Task: estimate the BLYP result for TiZrN2 [#123] (remark: doubtful: it includes the strain energy of another functional's geometry).
Answer: formation energy -1.8 eV atom⁻¹

Task: estimate the DFT-PBEsol result for the (001) surface of Ni2GeSi [P21] (13.8 Å film).
Answer: work function Φ 4.6 eV

Task: estimate the DFT-r2SCAN result for a sheet of VCr2Se2Te4.
Answer: magnetization M 0.7 μ_B/atom

Q: What does DFT (LDA) give for ReMo2S5Se [#8]?
A: The theoretical band gap is 0.0 eV.

Q: What does DFT-PBE give for a neutral Be-on-Si antisite (Be_Si) in BeZrSi [#194] (24-atom host supercell, chemical potentials taken from the elemental phases) (remark: doubtful: it includes the strain energy of another functional's geometry)?
A: The E_f is 1.2 eV.

Q: What does MACE-MPA-0+D3(BJ) (machine-learned potential) give for SnGeSi2O8 [#1]?
A: The formation energy is -2.3 eV atom⁻¹.

Q: What does RPBE give for Bi on the Ge site (Bi_Ge) (site 1 of 3) in Ge3Si5 [#1] (1 out of 12)?
A: The theoretical largest gap near EF is 0.469 eV and the theoretical HOMO-LUMO energy gap ΔEHL is 0.000 eV.

Q: What does DFT (LDA) give for a (100)-oriented surface of SnPd2Ge [#31] (3.6 Å thick film)?
A: The work function Φ is 4.7 eV.

Q: What does DFT (LDA) give for a (001)-oriented surface of rock-salt lithium chloride (10.1 Å thick film)?
A: The surface energy σ is 0.3 J/m2.

Q: What does DFT-PBE give for In2AlScO6 [#146] (remark: doubtful: it includes the strain energy of another functional's geometry)?
A: The formation energy is -2.3 eV atom⁻¹.

Task: estimate the PBE+D3(BJ) result for neutral H at an interstitial site (H_i) in Si3CO8 [#5] (24-site supercell).
Answer: total spin moment per cell 1 Bohr magnetons and max. atomic spin moment ms 0.397 Bohr magnetons

When ZrO2 (phase not stated) is measured, the formation enthalpy is -258.2 kcal/mol (298 K).
Task: estimate the DFT-PBE result for ferroelectric orthorhombic zirconium oxide (remark: doubtful: it includes the strain energy of another functional's geometry).
Answer: formation energy -3.4 eV atom⁻¹

Q: What does DFT (LDA) give for Ag at a substitutional site (Ag_Fe) in ferrite (elemental iron) (1 out of 32)?
A: The electronic density of states near the Fermi level (within about 0.4 eV) is 1.037 states/eV per atom, the spin polarization ratio near the Fermi energy is 16.78 % and the max. atomic spin moment ms is 2.192 Bohr magnetons.

Q: What does PBE+D3(BJ) give for NbScS2Se2 [#156]?
A: The a-axis length is 3.467 Å.

Q: What does DFT-HSE06 give for Mn2NF [R-3m] (remark: not the ground state)?
A: The max. atomic spin moment ms is 3.752 Bohr magnetons.

Task: estimate the DFT-r2SCAN result for a neutral Ni-on-S antisite (Ni_S) in trinickel tetrasulfide [#141] (supercell of 28 atoms, under sulfur-rich conditions) (remark: doubtful: it includes the strain energy of another functional's geometry).
Answer: E_f 3.3 eV

Task: estimate the PBE+D3(BJ) result for a freestanding sheet of indium(II) selenide [#160] (number of layers: 2).
Answer: nearest-neighbor distance averaged over all atoms 2.656 Å, vertical height h between the lowest and highest atoms 13.70 Å and average interlayer distance d 8.326 Å

Q: What does r2SCAN+D3(BJ) give for a freestanding sheet of α-platinic oxide [#164] (number of layers: 2)?
A: The average electron effective mass is 1.08 m_0.

Task: estimate the AM05 result for a (11-20)-oriented surface of RhTi [#166] (5.9 Å thick film).
Answer: surface energy σ 2.1 J/m2

Task: estimate the DFT-PBE result for a (100)-oriented surface of stishovite (silicon(IV) oxide) (6.4 Å thick film).
Answer: nearest-neighbor distance averaged over all atoms 1.738 Å, geometric slab thickness excluding atomic radii 6.018 Å and minimum distance between any two atoms 1.698 Å

Q: What does DFT-PBEsol give for Si2GeN4 [#227]?
A: The mean electronic dielectric constant ε∞ is 5.712, the direction-averaged n(0) is 2.390 and the optical birefringence (extraordinary minus ordinary) is 0.000.

Task: estimate the DFT-PBEsol result for Zr2Hf3N5 [#166].
Answer: electronic density of states near the Fermi level (within about 0.4 eV) 0.316 states/eV per atom

In the lab, GaSe (P-6m2) shows a formation enthalpy of -159 kJ/mol, or -0.824 eV/atom (298 K).
Task: estimate the r2SCAN+D3(BJ) result for 2H ε-gallium monoselenide (remark: doubtful: it includes the strain energy of another functional's geometry).
Answer: formation energy -0.7 eV atom⁻¹

Task: estimate the PBE+D3(BJ) result for N on the S site (N_S) (next to 3 Ti) in SnTiS4 [#164] ((0001)-oriented, in-plane biaxial strain of -0.8%, 1 of 16 sites doped).
Answer: a-axis length 3.503 Å, lattice parameter c 11.12 Å, mean distance between the dopant and its 3 nearest neighbours 1.938 Å and change in average atomic volume -2.624 %

Task: estimate the DFT-PBE result for a (10-10)-oriented surface of wurtzite germanium carbide (H-terminated 8.4 Å slab).
Answer: nucleus-to-nucleus film thickness excluding hydrogen atoms 6.529 Å and smallest separation between two non-hydrogen atoms 1.978 Å

Task: estimate the SevenNet-l3i5 (machine-learned potential) result for the (100) surface of HfNi2Si2 [I4/mmm] (3.8 Å film).
Answer: surface energy σ 1.6 J/m2

Q: What does DFT-PBEsol give for Cd2Au3 [#12]?
A: The electronic density of states near the Fermi level (within about 0.2 eV) is 0.268 states/eV per atom.

Task: estimate the DFT-PBEsol result for a (11-20)-oriented surface of delafossite silver indium oxide [#166] (4.9 Å thick film).
Answer: surface energy σ 1.0 J/m2

Q: What does DFT-PBEsol give for Ga3Sc2Y2N7 [#44] (remark: doubtful)?
A: The mean electronic dielectric constant ε∞ is 10.11 and the direction-averaged n(0) is 3.179.

Task: estimate the DFT-PBEsol result for Pd substituting for Ni in NiAl [R-3m] (under +1.6% of biaxial strain in the (0001) plane ({111} on the underlying cubic axes), 1 in 16).
Answer: electronic density of states near the Fermi level (within about 0.4 eV) 0.493 states/eV per atom

Task: estimate the DFT (LDA) result for a (11-20)-oriented surface of indium gallium zinc oxide [#160] (8.2 Å thick film).
Answer: surface energy σ 1.3 J/m2

Q: What does PET-OMat-S (machine-learned potential) give for Pd2PtFe3 [#123] (remark: without LO-TO splitting)?
A: The top zone-centre optical mode is 241 1/cm.